DFT results

We ran MEAM (force field) on D022 VNi3 (space group I4/mmm) (at 6 GPa) and found that its volume is 11.7 Å³ per atom. When VNi3 (I4/mmm) at ambient pressure is measured, the volume is 11.31 Å³/atom (diffraction).

When wurtzite aluminium nitride (space group P6_3mc) ((0001) plane strained biaxially by +2%) is calculated with MACE-MPA-0 (machine-learned potential), the volume is 10.9 Å³ per atom. In the lab, unstrained AlN (P63mc) shows a volume of 10.43 Å³/atom (diffraction).

We ran optB88-vdW on SSeTi (space group P6_3mc) and found that its volume is 21.1 Å³ per atom.

When P2PbSi (space group R3m) is calculated with DFT (LDA), the volume is 25.3 Å³ per atom.

We ran PBE+D3(BJ) on greenockite (cadmium monosulfide) and found that its volume is 25.6 Å³ per atom. As measured, it has a volume of 25.12 Å³/atom (diffraction).

When Ga2NP (space group Cm) (uniaxial strain ε = -1% along [100]) is calculated with PET-OMat-S (machine-learned potential), the volume is 15.8 Å³ per atom.

We ran DFT-PBEsol on Ge2HfN8Si3 (space group Cm) (uniaxial strain ε = +1.6% along [001]) and found that its volume is 9.8 Å³ per atom.

When Li2NbO6Ta (space group Amm2) (at p = 10 GPa) is calculated with DFT-PBEsol, the volume is 12.4 Å³ per atom.

When Al2O6TiY (space group I-42m) is calculated with rVV10+U, the volume is 10.0 Å³ per atom.

We ran DFT-r2SCAN on HfNb2O8Ti (space group Pm) and found that its volume is 11.6 Å³ per atom.

We ran MACE-MPA-0 (machine-learned potential) on Al4As2PSb (space group Pmm2) and found that its volume is 24.0 Å³ per atom.

When NaInCl4 (space group R-3m) is calculated with PET-MAD-S 1.6 (machine-learned potential), the volume is 24.0 Å³ per atom.

We ran DFT (LDA) on AlGeNd (space group I4_1md) ((001) plane strained biaxially by +1.2%) and found that its volume is 21.4 Å³ per atom.

We ran PET-MAD-S 1.6 (machine-learned potential) on As3LiNa2S6 (space group P2/m) and found that its volume is 18.2 Å³ per atom.

We ran DFT-PBEsol on Hf2O6Ti (space group Immm) (at p = 2 GPa) and found that its volume is 10.1 Å³ per atom.

We ran DFT-r2SCAN on AlGa2InSb4 (space group R3m) (uniaxial strain ε = -1.5% along [0001]) and found that its volume is 30.3 Å³ per atom.

We ran PET-OMAD-S (machine-learned potential) on AlAs3La2 (space group P-6m2) (at p = 1 GPa) and found that its volume is 25.1 Å³ per atom.

We ran MACE-MPA-0 (machine-learned potential) on NiRu (space group R-3m) and found that its volume is 12.6 Å³ per atom.

We ran r²SCAN+D3(BJ) on Cl2CuK (space group P4/mmm) and found that its volume is 22.9 Å³ per atom.

When VCu2Sn (space group Ama2) is calculated with MACE-MPA-0 (machine-learned potential), the volume is 14.9 Å³ per atom.

When ilmenite-type MnGeO3 (space group R-3) is calculated with SevenNet-l3i5 (machine-learned potential), the volume is 10.9 Å³ per atom. Experimentally, MnGeO3 (Pbca) has a volume of 12.07 Å³/atom (diffraction).

We ran PBE+D4 on monoclinic BaBiO3 (space group C2/m) and found that its volume is 17.2 Å³ per atom. When it is measured, the volume is 16.35 Å³/atom (diffraction).

When GST-124 (space group I-4m2) is calculated with PET-MAD-S 1.6 (machine-learned potential), the volume is 31.8 Å³ per atom.

When copper cobalt tin sulphide (space group Fmm2) is calculated with PET-OMat-S (machine-learned potential), the volume is 19.8 Å³ per atom. As measured, Cu2CoSnS4 (I-42m) has a volume of 19.63 Å³/atom (diffraction).